RbNa6Hg4 (space group P-6m2) by r²SCAN -> states at Fermi level with spin-orbit coupling 0.40 per eV per atom
TlUH₂Br₈ (space group P1̄, #2) by r²SCAN+rVV10 -> shear modulus 3.8 GPa, Young's modulus 10.1 GPa, Poisson ratio 0.34, density 4.65 g/cm³, hydrostatic bulk modulus 10.1 GPa, universal anisotropy index 7.6
LaAgSe₂ (space group Pm, #6) by r²SCAN+rVV10 -> hole mass (at 10° from the normal to the ab plane) 0.24 m_e, hole mass (along b) 1.4 m_e, hole mass (at 10° from a) 3.7 m_e
NpOBr₄ (space group I4/m, #87) by HSE -> calculated band gap 1.75 eV
lithium cuprate (space group C2/m, #12) by r²SCAN -> formation energy -1.52 eV per atom [experimental value: Li2CuO2 (Immm): formation enthalpy -780.6 kJ/mol (powder, 298 K, HCl solution calorimetry at room temperature)]
La₃Zn₂Ge₂ (space group Immm, #71) by r²SCAN -> net magnetic moment 0.00 μB per atom
NiPd2Zn (space group I4/mmm) by r²SCAN -> interband ε2 (0.5 eV) 32, interband ε2 (0.75 eV) 32, interband ε2 (1 eV) 25, interband ε2 (1.25 eV) 25, interband ε2 (1.5 eV) 28, interband ε2 (2 eV) 28
CdICl (space group P21/m) by r²SCAN+rVV10 -> electron mass (at 3° from a) 0.31 m_e, electron mass (along b) 0.32 m_e, electron mass (at 3° from the normal to the ab plane) 0.39 m_e
RbCeS₂Cl (space group P2₁/m, #11) by r²SCAN+rVV10 shifted to the HSE06 gap -> refractive index at long wavelengths 2.16, electronic permittivity 4.68, refractive index at 589 nm 2.40, birefringence at long wavelengths 0.367, birefringence at 589 nm 0.569, onset of direct absorption at 1 per μm 2.57 eV
Zr₂Nb₃Ru (space group P6₃/mmc, #194) by r²SCAN -> states at the Fermi level per eV per atom of its element (Zr 4d) 0.44, states at the Fermi level per eV per atom of its element (Nb 4d) 0.65, states at the Fermi level per eV per atom of its element (Ru 4d) 0.24
Na₄CuTeO₆ (space group C2/c, #15) by r²SCAN+U -> field gradient Vzz (Cu) -9.47 ×10²¹ V/m², field gradient's asymmetry (Cu) 0.31, quadrupole coupling size (Cu) 50.4 MHz, highest NQR line (Cu) 25.6 MHz, field gradient Vzz (Te) 8.22 ×10²¹ V/m², field gradient's asymmetry (Te) 0.16
Na₂Y₂HfS₆ (space group C2/m, #12) by r²SCAN -> mean Bader basin volume (Na) 9.5 Å³, mean Bader basin volume (Y) 14.2 Å³, mean Bader basin volume (Hf) 12.3 Å³, mean Bader basin volume (S) 33.2 Å³
ZnS₂O₆Cl₂ (space group P3̄, #147) by r²SCAN+rVV10 shifted to the HSE06 gap -> refractive index at long wavelengths 1.61, electronic permittivity 2.58, refractive index at 589 nm 1.62, birefringence at long wavelengths 0.123, birefringence at 589 nm 0.134, Abbe number 53
RbInI₂ (space group R3̄m, #166) by r²SCAN+rVV10 -> calculated least direct gap with spin-orbit coupling 2.69 eV
Ca₃Mg₄Sn₄ (space group Immm, #71) by r²SCAN -> colour CIELAB (L*) 81, colour CIELAB (a*) -4, colour CIELAB (b*) -2, colour CIELAB (C*) 4
C12H8CdN2O5 (space group P-1) by r²SCAN+rVV10 -> distance to the next valence band 0.04 eV
Ba₂Zn₃ (space group R3̄m, #166) by r²SCAN -> volume 33.5 Å³ per atom
ZrCu₉In₂ (space group R3̄m, #166) by r²SCAN -> electrons per atom (filled shells, Zr 4d) 3.2, band centre from the Fermi level (filled shells, Zr 4d) -2.32 eV, electrons per atom (filled shells, Cu 3d) 9.7, band centre from the Fermi level (filled shells, Cu 3d) -3.16 eV, electrons per atom (filled shells, In 5s) 1.2, band centre from the Fermi level (filled shells, In 5s) -6.01 eV
Ba₂Sr₃Sb₄ (space group P2₁/c, #14) by r²SCAN+rVV10 shifted to the HSE06 gap -> refractive index at long wavelengths 3.13, electronic permittivity 9.78, refractive index at 589 nm 3.94, birefringence at long wavelengths 0.167, birefringence at 589 nm 0.335, onset of direct absorption at 1 per μm 0.96 eV
Zr₃NiPtAuAl₃ (space group P6̄, #174) by r²SCAN -> formation energy -0.85 eV per atom
Rb₂KUF₆ (space group P2₁/c, #14) by r²SCAN+U -> field gradient Vzz (Rb) -3.04 ×10²¹ V/m², field gradient's asymmetry (Rb) 0.91, quadrupole coupling size (Rb) 9.81 MHz, highest NQR line (Rb) 5.54 MHz, field gradient Vzz (K) -0.90 ×10²¹ V/m², field gradient's asymmetry (K) 0.10
Ba₂MgPt₂ (space group Ibam, #72) by r²SCAN -> mean Bader basin volume (Ba) 29.1 Å³, mean Bader basin volume (Mg) 7.7 Å³, mean Bader basin volume (Pt) 42.0 Å³
C₁₀H₁₄Br₂ClN (space group P1̄, #2) by r²SCAN+rVV10 shifted to the HSE06 gap -> refractive index at 589 nm (at 45° from c) 1.62, refractive index at 589 nm (at 15° from b) 1.85, refractive index at 589 nm (at 45° from a) 1.93
YPd₂Au₅ (space group Pbam, #55) by r²SCAN -> plasma frequency 4.01 eV, rms Fermi velocity 6.48 ×10⁵ m/s, resistivity times mean free path 21.2 ×10⁻¹⁶ Ω m², lowest plasma frequency 3.43 eV, highest plasma frequency 4.39 eV, resistivity times mean free path along best axis 16.5 ×10⁻¹⁶ Ω m²